Calculated properties

α-Bi$_2$O$_5$Se in Aem2, -3% biaxial strain in the (100) plane by PET-OMat-S+D3(BJ) (machine-learned potential) → mean atomic volume 15.5 Å³/atom [measured: unstrained Bi2O5Se (Aem2): volume = 15.91 Å³/atom (293 K, diffraction)]
O$_8$Si$_3$Ti in Immm by rigid-ion Morse (force field) → mean atomic volume 8.9 Å³/atom
Pb2GaNbO6 in Amm2 by DFT (PBEsol) → mean atomic volume 12.7 Å³/atom
Co$_3$Cu$_3$Sn$_2$ in R3m by PET-OMat-S (machine-learned potential) → mean atomic volume 13.7 Å³/atom
hcp Re in P63/mmc, at 15 GPa by PET-OMAD-S (machine-learned potential) → mean atomic volume 13.9 Å³/atom [measured: Re (P63/mmc) at ambient pressure: volume = 14.71 Å³/atom (diffraction)]
HfO$_8$TiZr$_2$ in P2, at 1.5 GPa by PET-OMAD-S (machine-learned potential) → mean atomic volume 13.2 Å³/atom
Mg3Cd3S4Se2 in Cm by WC → mean atomic volume 19.7 Å³/atom
marcasite-type ruthenium diarsenide in Pnnm by DFT (PBE) → mean atomic volume 17.2 Å³/atom [measured: volume = 16.61 Å³/atom (diffraction)]
Ta$_2$W$_3$ in Fmmm by PET-OMAD-S (machine-learned potential) → mean atomic volume 16.4 Å³/atom
Co$_6$NbTa in P4/mmm, -2% uniaxial strain along [100] by DFT (PBEsol) → mean atomic volume 11.4 Å³/atom
Al$_3$AsP$_2$ in P3m1, -1.5% uniaxial strain along [0001] by DFT (PBE) → mean atomic volume 21.6 Å³/atom
AlGaN$_2$ in Pm, -0.75% biaxial strain in the (100) plane by PET-OMat-S+D3(BJ) (machine-learned potential) → mean atomic volume 8.7 Å³/atom